Computed values

Formula & Space group & Case & Functional & Remark & Result & expt. \\
\hline
MgO & Fm-3m & +1.5% shear strain between [001] and [110] & r²SCAN & - & calculated smallest direct gap 5.673 eV & unstrained MgO (magnesia, Fm-3m): band gap 7.8 eV \\
InAlP$_{2}$ & P$\bar{4}$m2, No. 115 & - & PBE & - & electron band mass 0.34 m_0 & - \\
Li$_{3}$As & P6$_{3}$/mmc, No. 194 & +3% uniaxial strain along [0001] & B3LYP & - & calculated smallest direct gap 2.889 eV & - \\
wurtzite HgSe & P63mc & - & B3LYP & doubtful: the k-mesh, or the interpolation on it, may be too coarse & calculated energy band gap 0.39 eV & HgSe (F-43m): band gap 0.0 eV (zero-gap material) \\
HfZrCO & P3m1, No. 156 & - & PBE & - & density of states N(E) averaged over approximately E$_{F}$ ± 0.2 eV 0.247 states/eV per atom; average band velocity magnitude at E$_{F}$ 3.804 10⁵ m/s & - \\
L12 NbZn3 & Pm-3m & - & PBEsol & without LO-TO splitting & highest phonon wavenumber at q = 0 (without LO–TO splitting) 249 1/cm & - \\
Ca$_{2}$N & R$\bar{3}$m, No. 166 & - & r²SCAN & - & density of states N(E) averaged over approximately E$_{F}$ ± 0.2 eV 0.261 states/eV per atom; average band velocity magnitude at E$_{F}$ 5.283 10⁵ m/s; Drude plasma energy ħω_p averaged over directions 2.820 eV; intraband plasma energy for polarisation parallel to the basal plane 3.397 eV; intraband plasma frequency ω$_{p}$ (E ∥ c) 0.881 eV; ρ × λ (directional average) 32.50 10⁻¹⁶ Ω m² & plasma energy 2.78 eV (Drude-Lorentz fit to reflectivity) \\
Ba$_{3}$MgS$_{4}$ & Pm$\bar{3}$m, No. 221 & - & PET-OMAD-S (machine-learned potential) & - & Hill shear modulus 26.83 GPa; polycrystalline Young's modulus (Hill) 67.96 GPa; frequency of the highest optical mode at Γ in the computed cell 213.8 1/cm; Poisson's ratio ν$_{H}$ in the Hill approximation 0.266; longitudinal sound velocity v$_{l}$ (polycrystalline) 4.588 km s⁻¹; polycrystalline transverse sound velocity 2.589 km s⁻¹ & - \\
ScAlN$_{2}$ & R3m, No. 160 & -0.8% uniaxial strain along [1-100] & PBEsol & - & Hill shear modulus 55.32 GPa; polycrystalline Young's modulus (Hill) 149.6 GPa; energy difference ΔE with respect to the unstrained lattice 0.522 meV per atom; longitudinal stress in uniaxial tension (+) or compression (−) -1.612 GPa; Poisson's ratio ν$_{H}$ in the Hill approximation 0.352 & - \\
wurtzite CdSe & - & - & PBE+D3 & - & mean atomic volume 28.9 Å³ per atom & volume 28.05 Å³/atom (diffraction) \\
2H-ZnS & - & +1.5% biaxial strain in the (0001) plane & PBEsol & - & polycrystalline transverse sound velocity 2.852 km s⁻¹; Θ$_{D}$ (elastic) 352.0 K & unstrained ZnS (F-43m): transverse speed of sound 2.78 km/s (from the shear modulus and density), Debye temperature 339 K (calorimetric, low-temperature heat capacity) \\
AlB2-type TiB$_{2}$ & - & +2% biaxial strain in the (0001) plane, other dimensions held & PBE & - & (ρλ)_c 28.80 10⁻¹⁶ Ω m²; energy difference ΔE with respect to the unstrained lattice 14.48 meV per atom; average in-plane stress (tensile positive) 13.16 GPa & - \\